{"compound": "Al1 As4 B1 In2", "space_group": "Amm2, No. 38", "method": "TASK", "remark": "doubtful: the gap is so narrow that the bands may be inverted", "effective mass of electrons [m_e]": 0.05}
{"compound": "Nb1 Ta1 V3", "space_group": "Cm, No. 8", "system": "under 12 GPa pressure", "method": "HSE12s", "theoretical energy band gap [eV]": 0.00}
{"compound": "O6 Pb2 Sc1 Ta1", "space_group": "Amm2, No. 38", "method": "DFT (PBEsol)", "softest optical mode frequency at q = 0 (negative if unstable) [cm^-1]": 44.36, "direction-averaged optical dielectric constant": 6.211, "average lattice thermal conductivity at 300 K [W m-1 K-1]": 1.810, "average lattice thermal conductivity of the isotopically pure crystal at 300 K [W m-1 K-1]": 1.810, "directionally averaged long-wavelength refractive index": 2.492, "experimental value": "O6 Pb2 Sc1 Ta1 (perovskite): refractive index 2.443 (single crystal, at 700 nm, prism critical angle)"}
{"compound": "Ac1 Na1 Se4 Sr2", "space_group": "P2/m, No. 10", "method": "r2SCAN meta-GGA", "volume per atom [Å³ per atom]": 30.7}
{"compound": "ordered Ba0.8Ca0.2Te", "space_group": "I4/mmm, No. 139", "method": "r²SCAN+SOC", "E_f [eV/atom]": -2.04}
{"compound": "GaSc3N3As", "space_group": "P3m1", "method": "DFT (PBEsol)", "E_f [eV/atom]": -1.04}
{"compound": "CaZn3Te4", "space_group": "Pm", "method": "HSEsol+SOC", "theoretical energy band gap [eV]": 1.56}
{"compound": "cooperite (PtS)", "system": "uniaxially strained by -1% along [100]", "method": "GFN1-xTB (tight binding)", "volume per atom [Å³ per atom]": 18.6, "experimental value": "unstrained PtS (P42/mmc): volume 18.36 Å³/atom (diffraction)"}